crystal, space group, case, measured, method, ionization energy [eV]
CaWO₄ (100), No. 141, 7.4 Å slab, -, HSE06, 8.7
Rb₂AgRhCl₆ (110), No. 225, 14.0 Å slab, -, PBEsol, 5.9
ordered AlP₀.₄Sb₀.₆ (112̄0), No. 160, 6.2 Å slab, -, HSE06, 5.5
Cs₃H₂F (110), No. 139, 6.1 Å slab, -, WC, 2.8
Cs₂PbF₆ (112̄0), No. 164, 9.6 Å slab, -, HSE06, 9.5
Cs₂PtF₆ (112̄0), No. 164, 9.3 Å slab, -, LDA, 6.2
HgSbP (112̄0), No. 156, 9.6 Å slab, -, HSE06, 4.3
ordered AlP₀.₅As₀.₅ (110), No. 122, 9.8 Å slab, -, HISS, 6.3
WSSe, No. 62, "two-dimensional (2D) nanosheet, N = 2 layers", -, rVV10, 5.2
AuGaTe2, Ibam, "sheet, 2 layers", -, r²SCAN+D3(BJ), 5.3
VGeO₄ (110), No. 109, 8.9 Å slab, -, HSE06, 7.6
AlNbO4, P21212, "(010) surface, 9.9 Å film", -, SCAN, 6.9
MgSnSi₂O₆ (001), No. 15, 10.3 Å slab, -, LDA, 5.9
GaSF, No. 58, "two-dimensional (2D) nanosheet, N = 3 layers", -, r²SCAN, 8.8
Ba₂SrCl₆ (110), No. 71, 8.2 Å slab, -, optB86b-vdW, 7.2
CaHgO₂ (112̄0), No. 194, 5.3 Å slab, -, HISS, 5.9
Pb3SeTe2, C2/c, "(010) surface, 6.7 Å film", -, HSE06, 4.5
Mg₂ZnN₂ (110), No. 139, 13.3 Å slab, -, r²SCAN+D3(BJ)-ATM, 4.5
LiBaGaP₂ (100), No. 12, 5.4 Å slab, -, PBEsol, 3.7
SrO₂ (010), No. 15, 5.7 Å slab, -, HISS, 4.1
ordered Cd₀.₂Hg₀.₄Zn₀.₄Se (010), No. 44, 8.3 Å slab, -, r²SCAN, 5.6
ZrW₂O₈, No. 164, "two-dimensional (2D) nanosheet, N = 2 layers", -, HSE12s+SOC, 10.5
2H-WS₂, -, "two-dimensional (2D) nanosheet, N = 4 layers", "WS2 (R3m): ionisation energy = 5.74 eV (film, 1 layer)", HSE06@PBE, 5.3
BaScCuSe3, P21/m, "(010) surface, 4.0 Å film", -, HSE06, 5.7